DFT results

r²SCAN0 gives rhombohedral Ba3Y4O9 (space group R32) (remark: without LO-TO splitting) a top optical phonon of 683 cm-1. r²SCAN+rVV10 gives defect chalcopyrite cadmium indium telluride (remark: without LO-TO splitting) a top optical phonon of 177 cm-1. In experiments on CdIn2Te4 (I-42m), the highest zone-centre phonon is 169 cm⁻¹ (infrared reflectivity). r²SCANh predicts that ilmenite silver antimonate (remark: without LO-TO splitting) has a top optical phonon of 672 cm-1. DFT-r2SCAN gives ScIn3S6 (space group R3) (remark: without LO-TO splitting) a top optical phonon of 337 cm-1. r²SCAN+U gives Mn2FeTaO6 (space group R3) (remark: without LO-TO splitting) a top optical phonon of 780 cm-1. r²SCANh gives monoclinic GaAl2As3 (space group Cc) (remark: without LO-TO splitting) a top optical phonon of 369 cm-1. DFT-r2SCAN gives cubic AcAlO3 (space group Pm-3m) (remark: without LO-TO splitting) a top optical phonon of 591 cm-1. r²SCAN+U predicts that orthorhombic Dy2VO5 (space group Pnma) (remark: without LO-TO splitting) has a top optical phonon of 917 cm-1. DFT-r2SCAN gives monoclinic gadolinium oxide (space group C2/m) (remark: without LO-TO splitting) a top optical phonon of 588 cm-1. Measurements on Gd2O3 (Ia-3) find a highest zone-centre phonon of 569 cm⁻¹ (powder, Raman). r²SCAN+rVV10 gives hexagonal Cs6PbSe4 (space group P6_3mc) (remark: without LO-TO splitting) a top optical phonon of 144 cm-1. DFT-r2SCAN gives triclinic KC2O2N5 (space group P-1) (remark: without LO-TO splitting) a top optical phonon of 1659 cm-1. PBE0 predicts that tetragonal Zr3GeO8 (space group I-42m) (remark: without LO-TO splitting) has a top optical phonon of 779 cm-1. DFT-HSE06 predicts that rhombohedral Ba3Mo2O9 (space group R-3c) (remark: without LO-TO splitting) has a top optical phonon of 877 cm-1. r²SCANh predicts that delafossite copper gallium oxide (remark: without LO-TO splitting) has a top optical phonon of 741 cm-1. In experiments on CuGaO2 (R-3m), the highest zone-centre phonon is 729 cm⁻¹ (rhombohedral delafossite, Raman spectroscopy). DFT-r2SCAN predicts that Al3BN4 (space group Cm) (remark: without LO-TO splitting) has a top optical phonon of 849 cm-1. HSEsol predicts that tetragonal Ba2OTe (space group P4/nmm) (remark: without LO-TO splitting) has a top optical phonon of 317 cm-1.